Task: estimate the band alignment in G0W0 (on r2SCAN's bands) result for Ba2HSb(10-14) surface (space group R-3m) (against: InP) (remark: a learned potential puts a cut that couldn't be used 0.06 J/m² lower; the crystal distorts in a learned potential).
Answer: ionisation energy by G0W0 4.15 eV, electron affinity by G0W0 1.99 eV, barrier for electrons from InP by G0W0 at the most stable face 2.54 eV, barrier for holes from InP by G0W0 at the most stable face -1.83 eV and limiting barrier from InP by G0W0 -1.83 eV

Task: estimate the r2SCAN meta-GGA result for KInMo6S6 (space group P-6).
Answer: volume 21.1 Å³/atom

Task: estimate the r2SCAN meta-GGA result for FeIn2 (space group P4/mmm).
Answer: volume 20.8 Å³/atom

Task: estimate the r2SCAN+rVV10 result for AsInTe3 (space group P21/m).
Answer: volume 30.2 Å³/atom

Task: estimate the HSE06 hybrid DFT result for HgLi2O4Si (space group I-42m).
Answer: calculated band gap 2.74 eV

Task: estimate the HSEsol result for RuIn32As7P24 (space group P1).
Answer: density 5.15 g/cm³ and energy above competing phases 76 meV/atom

Q: What does r2SCAN+rVV10 give for the neutral zinc vacancy in Al4As4SeZn (space group R3m)?
A: The change of the net moment by a vacancy is 0.86 μB.

Q: What does r2SCAN+rVV10 give for Br6Ga2Sn (space group R3)?
A: The shear modulus is 4 GPa and the Young's modulus is 11 GPa.

Task: estimate the r2SCAN meta-GGA result for NaO3Ta (space group Pnma).
Answer: volume 12.8 Å³/atom
Experiment gives it a volume of 11.74 Å³/atom (diffraction).

Task: estimate the r2SCAN+rVV10 result for the (0001) surface of MgMoB4 (space group P6/mmm).
Answer: surface energy 2.03 J/m2

Q: What does r2SCAN meta-GGA give for Al11InMg17(110) surface (space group Cm) (remark: on the MgAl side of (110), next to Mg)?
A: The barrier to splitting adsorbed NH3 in r2SCAN is 1.33 eV, the barrier to splitting gaseous NH3 in r2SCAN is 0.43 eV, the energy of NH3's fragments side by side in r2SCAN is -1.40 eV and the transition-state energy for splitting NH3 in r2SCAN is 0.434 eV.

Q: What does r2SCAN meta-GGA give for IrO12S4Zn15 (space group Cm)?
A: The density is 5.71 g/cm³, the energy above competing phases is 151 meV/atom and the cohesive energy is 3.61 eV/atom.

Task: estimate the HSEsol result for CaMg11Zn12Se24 (space group Pm).
Answer: calculated band gap 2.86 eV

Q: What does r2SCAN meta-GGA give for the (110) surface of cubic SrZrO3 (space group Pm-3m) (remark: may be polar)?
A: The surface energy is 3.63 J/m2.

Q: What does r2SCAN meta-GGA give for the (101) surface of Ti2RhAl (space group I4/mmm)?
A: The surface energy is 1.93 J/m2.

Task: estimate the r2SCAN+rVV10 result for CuBe2GaTe4 (space group I-4).
Answer: volume 24.6 Å³/atom

Q: What does r2SCAN+rVV10 give for η-AuSn4 (space group Ccce)?
A: The energy of formation is -0.01 eV/atom.
Experiment gives AuSn4 (η, Aea2) a formation enthalpy of -38.7 kJ/mol, or -0.0802 eV/atom (273 K).

Q: What does r2SCAN meta-GGA give for orthorhombic Gd2O7Si2 (space group Pnma)?
A: The density is 5.51 g/cm³, the energy above competing phases is -22 meV/atom and the cohesive energy is 6.83 eV/atom.
In experiments on Gd2O7Si2 (Pna21), the density is 5.33 g/cm³ (directly measured density).

Task: estimate the r2SCAN meta-GGA result for Hf3NTi (space group C2/m).
Answer: bulk modulus 144 GPa

Q: What does r2SCAN meta-GGA give for a neutral Ta vacancy in Ta2N (space group P-31m)?
A: The energy of a vacancy of the least electronegative element is 2.59 eV and the change of the net moment by a vacancy is 0.00 μB.

Q: What does r2SCAN meta-GGA give for Ca7GeO32Sr24 (space group R3m)?
A: The net moment is 0.00 μB/atom.

Task: estimate the r2SCAN meta-GGA result for N10Sc5Zr4(010) surface (space group C2/m).
Answer: work function 2.84 eV

Task: estimate the r2SCAN+rVV10 result for alpha-INZr.
Answer: energy of formation -1.67 eV/atom

Task: estimate the RPBE result for the (001) surface of Sr3IrZn3 (space group Imm2) (slab: large).
Answer: adsorption energy of Cl by RPBE -2.52 eV, adsorption energy of OH by RPBE -1.58 eV and adsorption energy of Cl less that of OH by RPBE -0.937 eV